DFT results

GGA-PBE run on In₂O₃ (space group Pnma) finished: mean atomic volume = 12.7 A^3/atom; vs lab value: In2O3 (R-3c): volume 12.61 Å³/atom (diffraction)
GGA-PBEsol run on Ba2PbGeO6 (space group P4/mmm) finished: N(E) within ~0.2 eV of EF = 0.312 states/eV per atom
PBE+rVV10L run on TiSi (space group Cmmm), -2.4% [001] uniaxial strain (remark: without LO-TO splitting) finished: highest phonon wavenumber at q = 0 (without LO–TO splitting) = 374 cm^-1
r2SCAN+D3(BJ) run on ordered AlTe₀.₂₅Se₀.₃₇₅S₀.₃₇₅ (space group Cm), (100) plane strained biaxially by -1.5% finished: largest Al–ligand distance in the first coordination shell = 2.608 angstrom, out-of-plane strain normal to (100) = 0.942 %
SevenNet-0 (machine-learned potential) run on SrPbHf2O6 (space group P4/mmm) finished: mean atomic volume = 14.3 A^3/atom
DFT-LDA run on MoSeTe, 2D form, in the unit cell of HfSeTe finished: calculated electronic band gap = 0.00 eV
HSE run on CuPt-ordered In₀.₅Ga₀.₅Sb (space group R3m) (remark: doubtful: it includes the strain energy of another functional's geometry) finished: ΔE relative to the P4̄m2 configuration = 6.790 meV atom⁻¹
r²SCAN run on MnGeO₃ ilmenite finished: net magnetization = 0.00 μ_B/atom
SevenNet-0 (machine-learned potential) run on BaAg₂S₂ (space group P3̄m1) finished: mean atomic volume = 24.7 A^3/atom; vs lab value: volume 23.97 Å³/atom (diffraction)
PBE+U run on Li₄AgFeO₄ (space group Aea2) finished: maximum spin magnetic moment on a single atom = 4.190 Bohr magnetons
r2SCAN+rVV10 run on BiSbS3 (space group C2/m) (remark: doubtful: it includes the strain energy of another functional's geometry) finished: formation energy per atom = -0.38 eV atom⁻¹
GGA-PBEsol run on ordered In₀.₂₅Ga₀.₂₅Al₀.₅N (space group P4̄2m), (001) plane strained biaxially by +0.5% finished: out-of-plane strain normal to (001) = -0.593 %
GGA-PBEsol run on cubic SrTiO3 (space group Pm-3m) finished: calculated electronic band gap = 1.81 eV; vs lab value: band gap 3.2 eV (powder, photoelectrochemical photocurrent spectrum)
GGA-PBEsol run on PbO, 2D form, εyy = +3%, other strain components zero, y in-plane and ⊥ shortest lattice vector finished: electron affinity = 2.17 eV
PET-OMAD-S (machine-learned potential) run on Ga₆P₅As (space group C222) finished: Hill-averaged shear modulus GH = 43.51 GPa, VRH-averaged elastic modulus E = 109.4 GPa
MACE-MPA-0 (machine-learned potential) run on hexagonal La₂O₃, +1.5% [11̄00] uniaxial strain finished: E_strained − E_unstrained = 0.615 meV atom⁻¹, uniaxial stress (+ tensile, − compressive) = 0.791 GPa
r²SCAN run on VSe₂ (space group P3̄m1) (remark: not the ground state) finished: N(E) within ~0.2 eV of EF = 0.421 states/eV per atom, average band velocity magnitude at EF = 2.548 10⁵ m/s, spin polarisation in the vicinity of the Fermi level = 47.94 %, maximum spin magnetic moment on a single atom = 1.152 Bohr magnetons
DFT-LDA run on NiAs-type CrSb (space group P6₃/mmc) (remark: doubtful: it includes the strain energy of another functional's geometry) finished: formation energy per atom = 0.25 eV atom⁻¹; vs lab value: formation enthalpy -5.999 kJ/mol (powder, 298 K, high-temperature direct synthesis calorimetry)
PBE+D4 run on Ga2TeSe (space group P-6m2), P-6m2 order with 35% unlike pairs (remark: doubtful: it includes the strain energy of another functional's geometry) finished: relative energy vs. the P6̄m2 ordering with 30% heteroatomic pairs = 0.492 meV atom⁻¹
r²SCAN run on TiSiO4 (space group Cmmm) finished: effective mass of electrons = 0.91 m0
GGA-PBEsol run on HfSnO4 (space group Cmmm), +1% biaxial strain in the (001) plane finished: E_strained − E_unstrained = 2.490 meV atom⁻¹, average in-plane normal stress (+ tensile, − compressive) = 3.153 GPa
PET-MAD-S 1.6 (machine-learned potential) run on TiTaAl₆ (space group Cmmm) (remark: without LO-TO splitting) finished: highest phonon wavenumber at q = 0 (without LO–TO splitting) = 373 cm^-1
GGA-PBE run on rock-salt LiCl (space group Fm-3m) (remark: without LO-TO splitting) finished: highest phonon wavenumber at q = 0 (without LO–TO splitting) = 172 cm^-1; vs lab value: LiCl (Fm-3m): highest zone-centre phonon 201 cm⁻¹ (film, far-infrared transmission)
GGA-PBEsol run on Fe₇Co₅Ni₂ (space group P2/m), (001) plane strained biaxially by -1% finished: mean atomic volume = 10.9 A^3/atom